First-principles data

band alignment (HSE06, as a correction to r²SCAN+rVV10) gives the (001) surface of KCuSnSe3 (C2/c) (against: TiO2) an E_CBM − E_CBM(rutile TiO2) at the HSE06 level of 1.39 eV, an energy barrier for hole transfer from rutile-phase TiO2 calculated with HSE06 of -3.88 eV and a HSE06 minimum band offset relative to rutile TiO2 of -3.88 eV.
HSE06 hybrid DFT predicts that Sr19SiO20 (#4) has a theoretical band gap of 2.26 eV.
r²SCAN+rVV10, against HSE06's band edges gives interstitial H in chalcopyrite BeCN2 (I-42d) a donor level below the CBM of 1.59 eV, an acceptor level above the VBM of 3.59 eV, a depth of the defect's deepest level from the nearer band edge of 1.59 eV and a formation energy of H_i⁺ at the VBM of 0.89 eV.
RPBE predicts that a (112) slab of CaBe2Ge2-type PrNi2As2 has an oxygen adsorption energy calculated with the RPBE functional of 0.04 eV, a ΔE_CO* (RPBE) of -1.32 eV and a RPBE ΔΔE_ads (O − CO) of 1.36 eV.
r2SCAN meta-GGA predicts that Ca4Bi6O13 (Amm2) has a formation energy from the elements of -1.99 eV atom⁻¹.
r²SCANh gives KSr2YTe4 (#65) a net magnetization of 0.00 Bohr magnetons per atom.
r²SCAN+rVV10 predicts that LiGaO2 (Pna21) has a D_calc of 4.25 g/cm³ and an E_coh of 4.84 eV atom⁻¹. In experiments on it, the density is 4.187 g/cm³ (orthorhombic, point group mm2, single crystal).
r²SCANh gives Mg23AuW7ReO48 (#1) a formation energy from the elements of -2.59 eV atom⁻¹.
r2SCAN meta-GGA predicts that the (11-20) surface of La3AsSe3 (R3c) has an ionisation energy of 4.74 eV.
r2SCAN meta-GGA gives YTh3C4 (#166) a D_calc of 9.36 g/cm³, an E_compound − E_competing phases of 67 meV per atom, an E_coh of 6.91 eV atom⁻¹ and a total density of states (TDOS) at E_F of 0.60 per eV per atom.
GGA-PBEsol gives Sc4Ge2C (I4/mmm) an elastic shear modulus of 64 GPa and a Young's modulus (Y) of 157 GPa.
r2SCAN meta-GGA gives Zr4GaPbC2 (#187) a net magnetization of 0.00 Bohr magnetons per atom.
r²SCAN+rVV10 predicts that KCr2Te4 (#166) has a net magnetization of 0.00 Bohr magnetons per atom.
r2SCAN meta-GGA predicts that CaSiO3 (C2/c) has an incompressibility of 80 GPa. In the lab, CaSiO3 (C2/c) shows a bulk modulus of 86 GPa (single crystal, single-crystal X-ray diffraction in a diamond-anvil cell to 9.94 GPa).
r2SCAN meta-GGA predicts that a (20-21) slab of Co3Si (#194) has an E_surf of 2.02 J/m2.
r2SCAN meta-GGA predicts that BaGdB3C3 (#64) has a D_calc of 5.25 g/cm³, an E_compound − E_competing phases of 1 meV per atom, an E_coh of 6.37 eV atom⁻¹ and a total density of states (TDOS) at E_F of 0.19 per eV per atom.